First-principles data

| Crystal | Symmetry | Case | Theory | Remark | Result | experiment |
|---|---|---|---|---|---|---|
| rock salt Al0.75Sc0.25N with Ga on 50% of the cation sites | - | stress-free, one quasi-random Ga24Sc12Al12N48 cell | r2SCAN | - | a-axis lattice parameter 4.258 angstrom | - |
| ZrO2 (polar orthorhombic, Pca2_1) with Y on 6.25% of cation sites and O-site vacancies of which 1.56% of O sites are compensating and 3.12% uncompensated | - | stress-free, Zr30Y2O61 SQS supercell, one configuration | PBEsol | not checked against measurements | a-axis lattice parameter 5.252 angstrom; b lattice parameter 5.059 angstrom; unit-cell dimension along the c axis 5.086 angstrom | - |
| cubic Laves phase Al2La | Fd-3m, no. 227 | - | r2SCAN | - | a-axis length 8.1341 angstrom | a = 8.16 Å (C15 (Cu2Mg type)) |
| wurtzite AlN with Zn on 16.7% of the cation sites and Zr on 16.7% of the cation sites | - | (0001) film at 0% biaxial strain, one quasi-random Al32Zn8Zr8N48 cell | LDA | not checked against measurements | a-axis lattice parameter 3.200 angstrom; unit-cell dimension along the c axis 5.010 angstrom | - |
| LiMgPdSn | F-43m, no. 216 | - | r2SCAN | - | a-axis length 6.460 angstrom | a = 6.42 Å (diffraction) |
| Ca/Zr co-substituted wurtzite AlN with cation-site fractions of 8.33% Ca and 8.33% Zr | - | stress-free, Al40Ca4Zr4N48 SQS supercell, one configuration | r2SCAN | not checked against measurements | a-axis lattice parameter 3.211 angstrom; unit-cell dimension along the c axis 5.057 angstrom | - |
| rutile-phase TiO2 with 5 substitutional Sn on the Ti sublattice per 8-formula-unit supercell | - | one special quasirandom structure, stress-free, Imm2 symmetry, parent rutile axes with a ≤ b | LDA | not checked against measurements | cell length a 4.667 angstrom; b-axis lattice constant 4.667 angstrom; length of lattice vector c 3.093 angstrom; unit-cell volume per formula unit (V/Z) 33.68 Å^3; largest deviation of α, β or γ from 90° 0.1 degrees | - |
| Be-doped zincblende GaN (6.25% cation substitution) with charge-compensating vacancies on 2.08% of the N sites | - | stress-free, Ga45Be3N47 SQS supercell, one configuration | LDA | not checked against measurements | a-axis lattice parameter 4.438 angstrom | - |
| ScRu3C | Pm-3m | - | RPBE | - | a-axis length 4.0983 angstrom | a = 4.031 Å (filled Cu3Au type, slightly carbon-deficient ScRu3C1-x, in equilibrium with Ru and C) |
| anatase TiO2 with 1 Al for Ti and 1 P for Ti in 16 formula units | - | lowest arrangement found, stress-free, space group P1, the ideal anatase cell's axes a ≤ b | r2SCAN+rVV10 | not checked against measurements | cell length a 3.714 angstrom; b-axis lattice constant 3.795 angstrom; length of lattice vector c 9.618 angstrom; unit-cell volume per formula unit (V/Z) 33.89 Å^3; largest deviation of α, β or γ from 90° 0.3 degrees | - |
| perovskite polymorph of SrTiO3 | - | (001) film at +0.5% biaxial strain, space group Ima2, pseudocubic axes a ≤ b | r2SCAN+rVV10 | not checked against measurements; its symmetry isn't settled | cell length a 3.917 angstrom; b-axis lattice constant 3.917 angstrom; length of lattice vector c 3.880 angstrom; unit-cell volume per formula unit (V/Z) 59.53 Å^3; average bond angle at the anions bridging octahedra 172.4 degrees | - |
| Hf0.5Zr0.5O2:(Al,Ta) in the polar Pca2₁ phase, on 3.12% and 3.12% of cation sites respectively | - | stress-free, Hf15Zr15AlTaO64 SQS supercell, one configuration | LDA | not checked against measurements | a-axis lattice parameter 5.193 angstrom; b lattice parameter 4.979 angstrom; unit-cell dimension along the c axis 5.002 angstrom | - |
| gamma TiAl | - | - | RPBE | - | a-axis length 2.846 angstrom; length of lattice vector c 4.106 angstrom | TiAl (tetragonal P4/mmm): a = 2.831, c = 4.067 Å (phase in multiphase Ta-doped Ti-Al alloy, XRD Rietveld refinement) |
| wurtzite GaN with In on 8.33% of the cation sites | - | (0001) film at -2% biaxial strain, one quasi-random Ga44In4N48 cell | r2SCAN | not checked against measurements | a-axis lattice parameter 3.150 angstrom; unit-cell dimension along the c axis 5.281 angstrom | - |
| polar o-ZrO2 (Pca2_1) with a cation sublattice that is 12.5% Nb and 3.12% vacant, the vacancies compensating the Nb | - | stress-free, Zr27Nb4O64 SQS supercell, one configuration | r2SCAN+rVV10 | not checked against measurements | a-axis lattice parameter 5.263 angstrom; b lattice parameter 5.033 angstrom; unit-cell dimension along the c axis 5.071 angstrom | - |
| Ruddlesden–Popper (RP) compound Sr3Ti2O7 | - | (001) film clamped to the lattice of SrMoO3, space group Cmc21, the ideal Ruddlesden-Popper cell's axes a ≤ b | PBEsol | not checked against measurements; functionals give different space groups | cell length a 3.951 angstrom; b-axis lattice constant 3.951 angstrom; length of lattice vector c 19.991 angstrom; unit-cell volume per formula unit (V/Z) 156.04 Å^3; average bond angle at the anions bridging octahedra 174.8 degrees | - |